compound	symmetry	system	method	remark	V/N [A^3/atom]	observed
tetragonal Cu8Ir	I4/mmm	[110] axis strained uniaxially by +0.75%	hybrid DFT (HSE06)	-	12	-
trigonal ordered Ga0.75Al0.25N	P3m1	(0001) biaxial strain, ε = -1.2%	DFT (r2SCAN)	-	11	-
rhombohedral YInSc2N4	R-3m	-	DFT (r2SCAN)	-	13	-
TiAu2	I4/mmm	-	DFT-PBEsol	doubtful: it relaxed to a cell whose proportions differ from the given one's by over 8%	16	volume 16.74 Å³/atom (diffraction)
tetragonal CoZn3N	P4/mmm	[001] axis strained uniaxially by -1%	SevenNet-0 (machine-learned potential)	-	12	-
tetragonal Mg3BeO4	I-42m	-	MACE-MPA-0 (machine-learned potential)	-	11	-
NiAs-type AlAs	P63/mmc	-2.4% biaxial strain in the (0001) plane	optB88-vdW	-	19	unstrained AlAs (F-43m): volume 22.67 Å³/atom (diffraction)
orthorhombic Al2InN3	Imm2	-	vdW-DF-cx	-	12	-
orthorhombic Ru2V	Immm	(100) biaxial strain, ε = +0.8%	DFT-PBEsol	-	13	-
rhombohedral Li2RbSbBr6	R-3	(0001) biaxial strain, ε = +0.8%	PET-MAD-S 1.6 (machine-learned potential)	-	35	-
monoclinic In2S3	C2/m	-	SCAN+rVV10	-	23	In2S3 (R-3c): volume 21.83 Å³/atom (diffraction)
tetragonal Al3Rh2Ta	P4/mmm	-	hybrid DFT (HSE06)	-	14	-
orthorhombic Cd4MgS2Se3	Imm2	(001) biaxial strain, ε = -3%	DFT (r2SCAN)	-	26	-
monoclinic ZnLiRbS2	C2/c	-	PET-OMat-S (machine-learned potential)	-	23	-
tetragonal AlPtPd2	P4/mmm	-	DFT (LDA)	-	14	-
orthorhombic Au4Ca4Sb3As	Imm2	-	hybrid DFT (HSE06)	-	25	-
rhombohedral Al3Ga2P2Sb3	R3m	pressure: 1.5 GPa	DFT (r2SCAN)	-	25	-
VMnSi2	F-43m	-	DFT (r2SCAN)	doubtful	13	-
CsRbCa2P2	P4mm	-	DFT (LDA)	-	31	-
tetragonal GeSi2	I4_1/amd	-	DFT (r2SCAN)	-	21	-
orthorhombic RbH2I	Pmmn	-	r2SCAN+D3(BJ)	-	27	-
pyrite-type GeN2	-	-	DFT (r2SCAN)	-	9	-
orthorhombic Ag2GeTe2S	Cmc2_1	pressure: 2 GPa	DFT-PBEsol	-	26	-
tetragonal ordered AlSb0.5As0.5	P4/mmm	[110] axis strained uniaxially by -1.2%	r2SCAN+SOC	-	21	-
monoclinic Zn4Au4Y2CaSr	C2/m	-	SG4	-	22	-
tetragonal CoCs2Cl4F2	I4/mmm	-	DFT (r2SCAN)	doubtful: the run may have ended in a false, metastable or unconverged electronic or spin state	27	-
tetragonal Ni6SiSb	P4/mmm	-	TM	-	11	-
SrAl4O7	C2/c	+2% biaxial strain in the (001) plane	SCAN+rVV10	-	13	unstrained SrAl4O7 (C2/c): volume 13.03 Å³/atom (diffraction)
hexagonal ZnTi2N	P6_3/mmc	[1-100] axis strained uniaxially by +2.4%	DFT (r2SCAN)	-	13	-
tetragonal Al3Os4Si	P4/mmm	-	DFT (r2SCAN)	-	13	-
rhombohedral LuLiSi2O6	R-3	-	r2SCAN+D3(BJ)-ATM	-	10	-
orthorhombic ordered ZnS0.4Se0.6	Imm2	-	DFT (r2SCAN)	-	21	-